Ba3SrRh4Co4Sn8 (space group I4mm) by PET-OMat-S (machine-learned potential) -> mean atomic volume 23 Å^3/atom
MoRh2Zn (space group P4/mmm) by PBEsol -> mean atomic volume 14 Å^3/atom
In5Ga3Te2Se6 (space group Cm) by PET-OMAD-S+D3(BJ) (machine-learned potential) -> mean atomic volume 27 Å^3/atom
Li2SrSnSe4 (space group I-42m) by PET-MAD-S 1.6+D3(BJ) (machine-learned potential) -> mean atomic volume 25 Å^3/atom
Mn6Ga5Al (space group Cmmm) by PET-OMat-S (machine-learned potential) -> mean atomic volume 13 Å^3/atom
Y4RhNi (space group C2/c) by r2SCAN -> mean atomic volume 25 Å^3/atom
SrPd2Ga (space group Pmmn) by PET-OMat-S (machine-learned potential) -> mean atomic volume 23 Å^3/atom
Ti4H7F (space group P-43m) by PBEsol -> mean atomic volume 8 Å^3/atom
BiSbTe3 (space group Pmn21) by PET-MAD-S 1.6+D3(BJ) (machine-learned potential) -> mean atomic volume 34 Å^3/atom
Zr2AuAg (space group I4/mmm) by PET-MAD-S 1.6 (machine-learned potential) -> mean atomic volume 20 Å^3/atom
Cs4Ca4AsPSb2 (space group I4mm) by PET-OMat-S (machine-learned potential) -> mean atomic volume 40 Å^3/atom
CdHg2Se2Te (space group Cmc21) by Stillinger-Weber (force field) -> mean atomic volume 30 Å^3/atom
Ni3AlZn2Ga (space group C2/m) by PBEsol -> mean atomic volume 13 Å^3/atom
FePt5 (space group C2/m) by SevenNet-l3i5 (machine-learned potential) -> mean atomic volume 15 Å^3/atom
FeMn2CoNi8 (space group P-31m) by MEAM (force field) -> mean atomic volume 11 Å^3/atom
In2AlAs2Sb (space group C2/m) by PET-OMAD-S (machine-learned potential) -> mean atomic volume 23 Å^3/atom
AsSeCl (space group P3m1) by rVV10 -> mean atomic volume 25 Å^3/atom
K2SrPbGe2O7 (space group P3) by HSE06 -> mean atomic volume 18 Å^3/atom
TiBr2 (space group Cm) by HSE06+D3 -> mean atomic volume 23 Å^3/atom
Al5GaN2P3As (space group Cm) by r2SCAN -> mean atomic volume 17 Å^3/atom
AgCu2AlIn3 (space group Amm2) by PET-OMat-S (machine-learned potential) -> mean atomic volume 19 Å^3/atom
Ba2SrCaSeS3 (space group Pm) by PBEsol -> mean atomic volume 29 Å^3/atom
MgHg2Se3 (space group Cm) by r2SCAN -> mean atomic volume 28 Å^3/atom
GdScO3 (space group P2_1/m) by MACE-MPA-0 (machine-learned potential) -> mean atomic volume 15 Å^3/atom [measured: GdScO3 (Pnma): volume 12.47 Å³/atom (diffraction)]
Rb2PdBr4Cl2 (space group I4/mmm) by HSE06 -> mean atomic volume 32 Å^3/atom
Fe9PtPd2 (space group P-3m1) by PBEsol -> mean atomic volume 12 Å^3/atom
GdOs2Si2 (space group I4/mmm) by PBEsol -> mean atomic volume 17 Å^3/atom
SrCa3SiGe (space group Pm) by PET-OMat-S+D3(BJ) (machine-learned potential) -> mean atomic volume 28 Å^3/atom
Sc8MnFeCu6 (space group Fmmm) by PET-OMat-S (machine-learned potential) -> mean atomic volume 17 Å^3/atom
CuAgHgSiS4 (space group Pc) by r2SCAN -> mean atomic volume 21 Å^3/atom
Zn2InPN4 (space group Pmn2_1) by PBEsol -> mean atomic volume 11 Å^3/atom
Ti2CoGa3 (space group P63/mmc) by PET-OMat-S (machine-learned potential) -> mean atomic volume 15 Å^3/atom